Formula  Symmetry  System  experimental value  Functional  Remark  Result
GaAlSb2  R3m  -2.25% uniaxial strain along [0001], other dimensions held  -  SevenNet-l3i5 (machine-learned potential)  without LO-TO splitting  top zone-centre optical mode 277 1/cm
LaScSi$_{2}$O$_{7}$  C2  -3% biaxial strain in the (001) plane  -  PET-MAD-S 1.6 (machine-learned potential)  -  energy difference ΔE with respect to the unstrained lattice 13.48 meV/atom; direction-averaged in-plane stress σ$_{ip}$ (positive for tension) -5.648 GPa
C14 Laves phase ZrRu$_{2}$  -  -  -  DFT (PBEsol)  -  formation enthalpy -0.36 eV/atom
MgSiN$_{2}$  P3m1  -  MgSiN2 (wurtzite-type superstructure, orthorhombic, Pna21): band gap = 5.6 eV (powder, X-ray absorption and emission spectroscopy)  B3LYP  -  calculated band gap E$_{g}$ 3.28 eV
ordered Sn$_{0.5}$Ge$_{0.25}$Si$_{0.25}$O$_{2}$  Pm  +0.75% biaxial strain in the (001) plane  -  DFT-LDA  -  direction-averaged hole mass m$_{h}$ (harmonic mean) 1.486 mₑ
CsRbPdBr$_{5}$F  Imm2  -  -  DFT (PBEsol)  -  m$_{e}$* 0.62 mₑ
ordered Al$_{0.25}$In$_{0.75}$P  P-43m  -  -  PET-OMat-S (machine-learned potential)  -  formation enthalpy -0.32 eV/atom
Ti2SiGe  Pmmm  -  -  DFT (PBE)  without LO-TO splitting  top zone-centre optical mode 355 1/cm
Si$_{2}$GeC  P-4m2  -1.6% uniaxial strain along [110]  -  DFT (PBEsol)  -  unit cell dimension a 3.404 Å; unit-cell parameter c 5.145 Å; density ρ 3.922 g/cm^3; mean nearest-neighbour distance 2.058 Å; shortest bond length from Ge to its first coordination sphere 2.325 Å; maximum first-shell bond length around germanium 2.325 Å
CsMoF$_{3}$  Pm-3m  on the lattice of CsMnF3  -  DFT (PBEsol)  doubtful  density of states within about 0.4 eV of the Fermi energy 0.758 states/eV per atom
δ-AuSn  P6$_{3}$/mmc  -  Young's modulus = 71 GPa (δ, bulk specimen, resonance)  r2SCAN meta-GGA  -  density of states within about 0.2 eV of the Fermi energy 0.307 states/eV per atom; Fermi-surface average of v$_{F}$ 11.85 10⁵ m/s; polycrystalline shear modulus in the Voigt-Reuss-Hill approximation 22.87 GPa; VRH-averaged elastic modulus E 63.01 GPa; c$_{11}$ 108.4 GPa; c$_{12}$ 78.65 GPa
alpha-Sr$_{2}$VO$_{4}$  I4/mmm  -  -  r2SCAN meta-GGA  -  density of states within about 0.2 eV of the Fermi energy 0.283 states/eV per atom; spin polarization P close to the Fermi level 97.24 %; maximum site-projected spin moment 0.998 μ_B
β-Ge$_{3}$N$_{4}$  P6$_{3}$/m  -  Ge3N4 (phase not stated): static permittivity = 6.5 (film)  DFT (PBEsol)  -  static ε$_{r}$ 10.1
HfGeO$_{4}$  I4$_{1}$/a  at 5 GPa  HfGeO4 (I41/a) at ambient pressure: volume = 10.34 Å³/atom (diffraction)  DFT (PBEsol)  -  V/N 10.0 A^3/atom
fcc Fe  Fm-3m  -  Young's modulus = 120 GPa (austenite (fcc), 1185 K, dynamic technique), C11 = 154 GPa (fcc, 1428 K), C12 = 122 GPa (fcc, 1428 K), C44 = 77 GPa (γ (fcc), single crystal, 1428 K, adiabatic, approximate); Fe (α, bcc, Im-3m): shear modulus = 84 GPa  AM05  not the ground state; doubtful  polycrystalline shear modulus in the Voigt-Reuss-Hill approximation 202.7 GPa; VRH-averaged elastic modulus E 504.0 GPa; c$_{11}$ 486.5 GPa; c$_{12}$ 246.8 GPa; c$_{44}$ 288.3 GPa
Au2CoGaF7  Imma  -  -  PBE+U  -  net magnetization 0.27 Bohr magnetons per atom
CoAgCuPd  P3m1  -  -  DFT (PBE)  -  net magnetization 0.49 Bohr magnetons per atom
CoPtPdZn  Pmm2  -  -  DFT (PBE)  -  V/N 14.0 A^3/atom
WMo$_{2}$VTeO$_{7}$  Cm  -  -  r2SCAN+rVV10  doubtful: it includes the strain energy of another functional's geometry  formation enthalpy -1.85 eV/atom
LuNbSe4  P-6m2  -  -  PBE+D3(BJ)  -  density ρ 6.934 g/cm^3; mean nearest-neighbour distance 2.695 Å; unit cell dimension a 3.528 Å; unit-cell parameter c 12.97 Å; mean distance between the lutetium site and the 6 closest atoms 2.769 Å
AuGa2  Fm-3m  -  -  DFT (PBE)  -  density of states within about 0.2 eV of the Fermi energy 0.328 states/eV per atom; Fermi-surface average of v$_{F}$ 11.13 10⁵ m/s
GaB$_{12}$C$_{2}$  R-3m  +2.4% uniaxial strain along [0001]  -  DFT (PBEsol)  -  V/N 7.9 A^3/atom
TaVN$_{2}$  Imm2  -  -  BLYP  doubtful: it includes the strain energy of another functional's geometry  formation enthalpy -1.04 eV/atom
α-PbO  -  -  volume = 19.84 Å³/atom (diffraction)  vdW-DF2  -  V/N 24.2 A^3/atom
SnPt$_{2}$S$_{6}$  P-31m  -1% biaxial strain in the (0001) plane  -  SevenNet-l3i5+D3(BJ) (machine-learned potential)  -  energy difference ΔE with respect to the unstrained lattice 1.808 meV/atom; direction-averaged in-plane stress σ$_{ip}$ (positive for tension) -1.488 GPa
Co$_{2}$Ni$_{3}$Si$_{10}$  I4/mmm  at 6 GPa  -  MACE-MPA-0 (machine-learned potential)  -  V/N 12.8 A^3/atom
CuAu-ordered GaSb$_{0.5}$As$_{0.5}$  P-4m2  -0.8% biaxial strain in the (100) plane  -  PET-OMat-S (machine-learned potential)  -  V/N 26.6 A^3/atom
InTaO4  Cmc21  -  -  HSE06@PBE  -  calculated direct gap E$_{g}$,dir 3.587 eV
wurtzite GaN  P6$_{3}$mc  -2% uniaxial strain along [1-100]  unstrained GaN (P63mc): volume = 11.52 Å³/atom (diffraction)  PET-OMat-S (machine-learned potential)  -  V/N 11.6 A^3/atom
InGaZnO$_{4}$  R3m  -  InGaZnO4 (R-3m): band gap = 3.27 eV (powder, optical gap)  r2SCAN+rVV10  -  calculated direct gap E$_{g}$,dir 1.666 eV
ordered In$_{0.75}$Ga$_{0.25}$N  C2/m  +1.6% biaxial strain in the (001) plane  -  DFT (PBEsol)  -  unit cell dimension a 10.34 Å; b-axis lattice constant 4.656 Å; unit-cell parameter c 8.994 Å; density ρ 8.082 g/cm^3; mean nearest-neighbour distance 2.187 Å; shortest bond length from Ga to its first coordination sphere 2.088 Å
Nb$_{4}$SiSe$_{4}$  -  2D sheet  -  PBE0@PBE  doubtful: the step to a band edge, which was taken from another method's bands, may not hold here  E$_{vac}$ − E$_{CBM}$ 4.82 eV